Simulation summary

Ag3AsS4 (No. 31), W on the Ag site (WAg) (site 2 of 2), 1 in 12 by r2SCAN+rVV10 (remark: doubtful: it includes the strain energy of another functional's geometry) => energy of substitution -0.35 eV
NbVB2 (I41md) by HSE12s => DOS near EF (about ±0.4 eV) 0.255 states/eV per atom
Sr3BeN2O (P4/mmm), (110) surface, 10.6 Å film by r2SCAN+rVV10 => electron affinity 1.70 eV
Zr7C2N5 (No. 2) by r2SCAN+SOC => DOS near EF (about ±0.4 eV) 0.287 states/eV per atom
intermetallic RuCuAl3 (No. 107), neutral Ru antisite on the Cu site (RuCu), 25-atom cell by PBEsol => DOS near EF (about ±0.4 eV) 0.235 states/eV per atom
AgCuIn2Se4 (silver copper indium selenide) (No. 121) by HSEsol => theoretical Eg (direct) 0.503 eV, hole effective mass (harmonic mean over directions) 0.171 m_e; vs expt.: AgCuIn2Se4 (alloy, I-42d): band gap = 1.14 eV (film, optical absorption)
SrCuMnGe2 (strontium copper manganese germanide) (No. 119), (100) facet, 8.4 Å film by PBEsol => work function 3.78 eV
intermetallic Ru3NiAl6 (No. 38), (010) facet, 8.6 Å film by r²SCAN => DOS near EF (about ±0.2 eV) 0.455 states/eV per atom
intermetallic OsAl2 (No. 139), (101) facet, 8.9 Å film by SevenNet-0 (machine-learned potential) => γ_surf 1.80 J/m²
Ca3Pd2In3Ge (calcium palladium indium germanide) (No. 157), neutral In vacancy (VIn), 27-atom cell by HSE06 => DOS near EF (about ±0.4 eV) 0.350 states/eV per atom
hexagonal Co3N, H on the N site (HN), 1 in 6 by MS1 => DOS near EF (about ±0.4 eV) 0.500 states/eV per atom, spin polarization near the Fermi level -22.73 %, net spin magnetic moment per cell 23.94 μB, maximum site-projected spin moment 1.598 μB
Ti3Se4 (titanium selenide) (No. 176), Ag on the Ti site (AgTi), 1 in 12 by PBEsol (remark: doubtful: the average over energy may be far from the value at the Fermi level itself, and can even change the other way) => DOS near EF (about ±0.4 eV) 0.620 states/eV per atom
intermetallic Pt7Ag5 (No. 12), (001) facet, 13.7 Å film by LDA => DOS near EF (about ±0.2 eV) 0.656 states/eV per atom
MgPbSnS3 (magnesium lead tin sulfide) (No. 156), Al on the Sn site (AlSn), 1 in 4 by PBEsol => theoretical largest energy gap near the Fermi level 0.396 eV, theoretical ε(lowest unoccupied) − ε(highest occupied) 0.000 eV
intermetallic Pd4Au3, thin film exposing the (001) face, about 10 Å thick ({110} on the underlying cubic axes), with Pt for the outermost Pd by OFR2 => DOS near EF (about ±0.2 eV) 1.212 states/eV per atom
Ta2Mo (C2/m), Fe substituting for Mo, 1 in 12 by MACE-MPA-0 (machine-learned potential) => energy of substitution 0.58 eV
intermetallic CaHf4Zn5 (No. 123), (101) facet, 13.0 Å film by r²SCAN => DOS near EF (about ±0.2 eV) 0.661 states/eV per atom
thortveitite (Sc2Si2O7), Ge on the Sc site (GeSc), 1 in 6 by r²SCAN => lattice constant a 6.536 Å, cell length b 8.499 Å, unit-cell edge length c 4.670 Å, avg. dopant–NN distance (6 neighbors) 2.118 Å, change in cell volume per atom -0.461 %
BaZnTiSe4 (barium zinc titanium selenide) (No. 125), (100) facet, 4.1 Å film by HSE06 => γ_surf 0.21 J/m²
InVSe2 (indium vanadium selenide) (No. 187), (11-20) facet, 8.2 Å film by PBEsol => theoretical energy gap 0.00 eV
Ga5As4Sb (No. 119), neutral As vacancy (VAs) (site 1 of 2), 30-atom cell by r²SCAN => mean outward relaxation of the nearest neighbours around the defect -0.169 Å, greatest distance moved by any host atom 0.855 Å
orthorhombic ZnGeN2 (Pna21) by revM06 => theoretical largest energy gap near the Fermi level 5.332 eV, theoretical ε(lowest unoccupied) − ε(highest occupied) 5.332 eV; vs expt.: band gap = 3.3 eV (orthorhombic, direct)
La5Ag4Cu (P4/mmm) by r²SCAN => formation energy from the elements -0.23 eV atom⁻¹
Sb6S2Te7 (No. 2), neutral Te vacancy (VTe) (site 2 of 4), 30-atom cell, from the pure elements by vdW-DF-cx (remark: doubtful: it includes the strain energy of another functional's geometry) => formation energy E_f 1.48 eV
intermetallic HfIrCoAl (No. 216), (110) facet, 8.7 Å film by HISS => theoretical energy gap 0.00 eV
intermetallic Cu5In (No. 65), (100) facet, 7.6 Å film by r2SCAN+SOC => γ_surf 1.38 J/m²
Ba2SrFeO6 (barium strontium iron oxide) (No. 87), (100) facet, 5.9 Å film by PBEsol (remark: doubtful: the gap is so narrow that the bands may be crossed or inverted) => theoretical energy gap 0.06 eV
FePdP (iron palladium phosphide) (No. 129), (100) facet, 7.2 Å film by r²SCAN => work function 4.97 eV
intermetallic Mg3Zn2Sn (No. 123), (110) facet, 4.7 Å film by BEEF-vdW (remark: doubtful) => DOS near EF (about ±0.2 eV) 0.303 states/eV per atom
intermetallic LaHf2Ir2 (No. 139) by optPBE-vdW => DOS near EF (about ±0.4 eV) 0.807 states/eV per atom
Sr2SnO4 (strontium tin oxide) (No. 138), Y on the Sr site (YSr), 1 in 8 by PBEsol => theoretical largest energy gap near the Fermi level 2.445 eV, theoretical ε(lowest unoccupied) − ε(highest occupied) 0.000 eV; vs expt.: undoped Sr2SnO4 (Cmce): optical gap = 4.6 eV (roughly, at an unstated temperature, by optical absorption)
InAlS2 (indium aluminum sulfide) (No. 140), (100) facet, 7.8 Å film by HSE06 => theoretical Eg (direct) 0.662 eV